Calculated properties

Compound & Symmetry & System & experimental value & Theory & Remark & Result \\
\hline
Bi$_3$Te$_2$Se$_2$ & C2/m & - & - & r²SCAN+rVV10 & - & density ρ 7.51 g/cm3; decomposition energy (negative if stable) 78 meV per atom; cohesive energy (E$_{coh}$) 2.85 eV per atom; DOS at E$_F$ 0.38 per eV per atom \\
YGa$_3$N$_4$ & Cm & - & - & r2SCAN meta-GGA & - & net magnetic moment μ 0.00 μ_B/atom \\
CsK$_2$ScV$_2$O$_8$ & P$\bar{3}$m1 & - & - & r2SCAN meta-GGA & - & bulk modulus K 60 GPa \\
CuAuSn & P6$_3$/mmc & - & - & r2SCAN meta-GGA & - & E$_f$ 0.17 eV per atom \\
Ca2InPN4 & I-4 & - & - & r2SCAN meta-GGA & - & computed band gap E$_g$ 2.96 eV \\
ZnMn$_4$S$_8$ & R$\bar{3}$m & - & - & r2SCAN meta-GGA & - & E$_f$ -0.80 eV per atom \\
Sc$_2$Rh$_3$Sn & P$\bar{3}$m1 & - & - & r2SCAN meta-GGA & - & net magnetic moment μ 0.00 μ_B/atom \\
Sr2Cu9Al & Cmmm & (110) surface & - & r2SCAN meta-GGA & - & E$_{ad}$ (intact H$_2$O, r2SCAN) -0.88 eV \\
MgAg$_3$Al & P2$_1$/c & - & - & r2SCAN meta-GGA & - & density ρ 7.31 g/cm3; decomposition energy (negative if stable) 23 meV per atom; cohesive energy (E$_{coh}$) 2.89 eV per atom; DOS at E$_F$ 0.29 per eV per atom \\
La$_{11}$LuY$_{12}$O$_{24}$(O$_2$)$_{12}$ & Cm & - & - & r2SCAN meta-GGA & - & average volume per atom 14.0 Å^3/atom \\
(211) Ce$_3$In$_4$Ge surface & I4/mcm & - & - & r2SCAN meta-GGA & on (211), N next to Ce, H to Ce and In & NH$_3$ dissociation barrier relative to the adsorbed molecule at the r2SCAN level 0.80 eV; E$_{TS}$ for NH$_3$ dissociation in r2SCAN -0.202 eV \\
BaGe2O5 & Cmce & - & - & HSE06 hybrid DFT & - & computed band gap E$_g$ 3.97 eV \\
Cs$_2$AgSbCl$_6$ double perovskite & Fm$\bar{3}$m & - & - & HSE06 hybrid DFT & - & computed direct band gap 3.26 eV \\
(101) ScAsTe surface & Pnma & - & - & r²SCAN+rVV10 & - & IP 4.44 eV \\
SrCa$_2$Ag & Cmcm & compare: elements & - & DFT-LDA & - & computed E$_g$ (LDA) 0.00 eV \\
Cu3Ga3Te4Se2 & C2 & Ta on Cu's site & - & the study of a defect (r²SCAN+rVV10, along one configuration coordinate) & - & defect luminescence FWHM at room temperature 0.22 eV; Huang-Rhys factor of the defect 10.3 \\
Ce$_4$Rh$_{12}$Si & Im$\bar{3}$m & - & - & r2SCAN meta-GGA & - & net magnetic moment μ 0.00 μ_B/atom \\
ScP5 & P21/m & (100) surface, against: InP & - & r²SCAN+rVV10 & - & ionization potential (semilocal DFT) 5.23 eV; χ (semilocal DFT) 4.87 eV \\
Rh17S15 & Pm-3m & - & - & revTPSS & - & net magnetic moment μ 0.00 μ_B/atom \\
NaHgI$_3$ & C2/c & - & - & r²SCAN+rVV10 & - & density ρ 5.16 g/cm3; decomposition energy (negative if stable) 32 meV per atom; cohesive energy (E$_{coh}$) 2.00 eV per atom \\
(001) TaMoN surface & P4/nmm & slab: large & - & BEEF-vdW, on RPBE's structures & - & CO adsorption energy (BEEF-vdW) -0.864 eV \\
CaCu2O4 & I41/a & - & - & r²SCAN+U & - & density ρ 5.02 g/cm3; decomposition energy (negative if stable) -81 meV per atom \\
Y$_5$Pb$_3$ & P6$_3$/mcm & - & formation enthalpy = -518.4 kJ/mol (high-temperature direct synthesis calorimetry) & revTPSS & - & E$_f$ -0.66 eV per atom \\
(10$\bar{1}$1) ε-TiO surface & - & - & - & r2SCAN meta-GGA & - & r²SCAN ΔE$_{ads}$(H) -0.949 eV \\
MgSbO$_2$Cl & P2$_1$/m & - & - & r²SCAN+rVV10 & - & DOS effective mass of electrons m$_{de}$ 1.48 m0; hole density-of-states effective mass 2.38 m0; smallest vertical gap to the next band up among states near the conduction band edge 0.71 eV; minimum directional electron effective mass 0.55 m0; electron effective mass in the heaviest direction 1.78 m0; splitting between the spin-up and spin-down conduction band minima 0.00 eV \\
(001) ZnMoTeO$_6$ surface & P2$_1$2$_1$2 & - & - & r²SCAN+rVV10 & - & IP 8.13 eV \\
(100) Ca$_3$Al$_2$As$_4$ surface & C2/c & - & - & r²SCAN+rVV10 & - & specific surface energy 0.81 J m-2 \\
(0001) Fe$_4$CoAl$_2$ surface & R3m & - & - & r2SCAN meta-GGA & - & specific surface energy 2.31 J m-2 \\
Fe$_3$GaSi$_2$ & P4/mmm & - & - & r2SCAN meta-GGA & - & weighted surface energy of the Wulff shape 2.18 J m-2; fraction of the Wulff shape covered by the predominant {hkl} family 57 %; flatness of the crystal's equilibrium form 1.026; elongation of the equilibrium morphology 1; degree of sphericity of the equilibrium crystal habit 0.92; E$_{form}$ (5 nm NP) 0.044 eV per atom \\
Rb$_2$Zr$_3$Te$_6$ & C2/m & - & - & r²SCAN+rVV10 & - & shear modulus 17 GPa; modulus of elasticity 44 GPa \\
(01$\bar{1}$2) ErNiGeH surface & P$\bar{3}$m1 & - & - & RPBE & - & adsorption energy of atomic hydrogen at the GGA-RPBE level -0.23 eV; adsorption energy of atomic sulfur at the GGA-RPBE level -1.474 eV; ΔE_H* − ΔE_S* (RPBE) 1.25 eV \\
Hf2CoAl3 & R-3m & - & - & r2SCAN meta-GGA & - & density ρ 8.50 g/cm3; decomposition energy (negative if stable) 13 meV per atom; cohesive energy (E$_{coh}$) 5.21 eV per atom; DOS at E$_F$ 0.53 per eV per atom \\